Calculated properties

* MgZnCd₂Te₂Se₂ (Cm): GGA-PBEsol (remark: doubtful) static dielectric constant 10.6
* Pb₃S₂Se (C2/c), -2.4% (001) biaxial strain: HSE06 hybrid DFT V/N 26.8 Å^3/atom
* Ba₂Ag₂SeTeF₂ (P4mm), +1.5% (100) biaxial strain: PET-MAD-S 1.6 (machine-learned potential) strain energy E_s 2.968 meV atom⁻¹, average in-plane normal stress (+ tensile, − compressive) 1.310 GPa
* CaRuCoSi₂ (I4̄m2): MACE-MPA-0 (machine-learned potential) ΔE_f -0.68 eV per atom
* Cu₂PbO₂ (C2/c): r2SCAN meta-GGA calculated band-gap energy 0.85 eV; vs expt.: band gap = 1.7 eV (powder, optical measurement)
* Be₄SO₃ (Amm2): r2SCAN meta-GGA V/N 8.9 Å^3/atom
* In₂GaAlP₄ (Pm), uniaxially strained by -3% along [010], zero transverse strain: HSE06 hybrid DFT (remark: without LO-TO splitting) highest-frequency Γ mode without LO–TO splitting 437 cm⁻¹
* MgCd3STe3 (R3m): PET-OMat-S (machine-learned potential) C44 11.52 GPa, Poisson's ratio (Hill) 0.338, polycrystalline longitudinal sound velocity 3.372 km/s, transverse sound velocity v_t of the polycrystalline aggregate 1.667 km/s, Debye temperature from elastic constants 173.3 K
* VRh (Pm3̄m): MS2 V/N 14.0 Å^3/atom; vs expt.: VRh (P4/mmm): volume = 13.58 Å³/atom (diffraction)
* Ti₂Mn₃Fe (R3̄m): GGA-PBEsol V/N 12.2 Å^3/atom
* MoGeSi (C2/c): mBEEF near-Fermi-level density of states (DOS, window half-width ≈ 0.2 eV) 0.249 states/eV per atom
* YAu5 (P-62m): r2SCAN meta-GGA phonon-limited in-plane resistivity ρ_ab at room temperature 37.78 μΩ cm, ρ_ph(300 K) along c 24.84 μΩ cm, e-ph coupling constant 0.853, electron mean free path λ (300 K) 4.642 nm
* Cd₂Be₃STe₄ (R3m): PET-MAD-S 1.6+D3(BJ) (machine-learned potential) (remark: without LO-TO splitting) highest-frequency Γ mode without LO–TO splitting 493 cm⁻¹
* La₃LuO₆ (P3m1), ε_[0001] = +3.6%, uniaxial: DFT-LDA strain energy E_s 5.829 meV atom⁻¹, σ_uniaxial (tensile > 0) 3.768 GPa
* Cd3HgS2Te2 (R3m): rMS-RPBEl calculated band-gap energy 0.00 eV
* Cs₂SI₄ (I4/mmm): r²SCAN+D4 (remark: without LO-TO splitting) highest-frequency Γ mode without LO–TO splitting 182 cm⁻¹
* lithium monosilicide (P3m1): HSE06+D3(BJ) near-Fermi-level density of states (DOS, window half-width ≈ 0.2 eV) 0.067 states/eV per atom
* Al₃P₂As (P4̄m2), P = 3 GPa: r2SCAN meta-GGA a-axis lattice constant 3.877 Å, length of lattice vector c 16.42 Å, ρ 2.931 g cm⁻³, avg. NN distance r_NN 2.368 Å, smallest first-neighbour distance of aluminum 2.354 Å, maximum first-shell bond length around aluminum 2.411 Å
* NaCuHgSnSe₄ (I4̄): HISS calculated band-gap energy 1.43 eV
* Mn₂Cd₂SSe₃ (R3m): HSE06 hybrid DFT (remark: not the ground state) net magnetic moment μ 1.25 μB per atom
* Sc₂TiRu₃Si₃ (Amm2): GGA-PBEsol (remark: without LO-TO splitting) highest-frequency Γ mode without LO–TO splitting 432 cm⁻¹
* Tl₃H₂F (Immm), P = 1.5 GPa: r2SCAN meta-GGA (remark: doubtful: this method may have relaxed the cell to another structure than the given one) lowest zone-center optical phonon frequency (negative if imaginary) -995.8 cm⁻¹
* Pt₃TeSSe₄ (P3m1), +1% (0001) biaxial strain: r²SCAN+D3(BJ) near-Fermi-level density of states (DOS, window half-width ≈ 0.2 eV) 0.251 states/eV per atom, strain energy E_s 2.178 meV atom⁻¹, average in-plane normal stress (+ tensile, − compressive) 1.603 GPa
* Pd2NiSn4 (R-3m): HSE06 hybrid DFT lowest zone-center optical phonon frequency (negative if imaginary) 69.14 cm⁻¹